monoclinic ZrO2, (010) surface, 10.5 Å film | DFT-LDA | calculated band gap: 2.11 eV [observed: bulk ZrO2 (P21/c): band gap = 5.5 eV]
WGeSi in Ibam | DFT-LDA | density of states within about 0.4 eV of the Fermi level: 0.199 states/eV per atom
WMoTe4 in Cm, ultrathin sheet, 1 layer | PBE+D3(BJ) | cleavage energy: 0.59 J/m²
Sn2SSe2Te in Pm, ultrathin sheet, 1 layer | DFT-LDA (remark: doubtful) | work function: 5.70 eV
Mo3Sb7 in Im-3m, Pb atom occupying a Sb lattice site (7-fold site), 1 in 28 | SevenNet-0 (machine-learned potential) | substitution energy: 0.66 eV
Sn3Ge5Si4C4 in Cm | DFT (PBEsol) | density of states within about 0.4 eV of the Fermi level: 0.285 states/eV per atom | energy of mixing from Ge2SiC and Sn2SiC in the Pmn21 structure: -11.25 meV/atom
Ga3AlN3P in Cm, (010) surface, 8.3 Å film | DFT (PBEsol) | calculated smallest direct gap: 1.223 eV
GeSi3O8 in C2/m | DFT-LDA | lattice constant a: 8.420 Å | lattice constant b: 5.451 Å | lattice constant c: 4.222 Å
YScInN3 in C2/m, (100) surface, 9.8 Å film | DFT (r2SCAN) | electron affinity: 2.23 eV
ZnHgIn4S8 in F-43m | PBE+D3(BJ) | hole mass (harmonic mean over directions): 0.942 m_e | shear modulus (Hill average): 18.68 GPa | Young's modulus (Hill average): 51.59 GPa | highest zone-centre vibration of the computed cell: 375.1 cm⁻¹ | energy of mixing from ZnIn2S4 and HgIn2S4 in the Fd-3m structure: 7.492 meV/atom | Poisson's ratio (Hill average): 0.381
Ge3Si3N8 in R-3m, neutral missing Ge atom (4-fold site), 28-atom cell, from the pure elements | PET-MAD-S 1.6 (machine-learned potential) | defect formation energy: 8.70 eV
Hf2O2STe in P21 | DFT (r2SCAN) (remark: doubtful: it includes the strain energy of another functional's geometry) | energy of formation: -2.48 eV per atom
GeSi7 in R3m | DFT-LDA | calculated widest gap near the Fermi level: 0.466 eV | calculated gap between filled and empty levels: 0.466 eV
InGaSeTe in R3m, ultrathin sheet, 2 layers | PBEsol+D3(BJ) (remark: doubtful) | ionization potential: 4.88 eV
Cu2AsBr in P3m1 | DFT (PBEsol) | lattice constant a: 3.544 Å | lattice constant c: 7.231 Å | density: 5.950 g/cm³ | mean distance to the nearest neighbour: 2.321 Å | shortest distance between two atoms: 2.244 Å
ZrTe2 in P-3m1, sheet, 2 layers | PBE+D3(BJ) | calculated band gap: 0.00 eV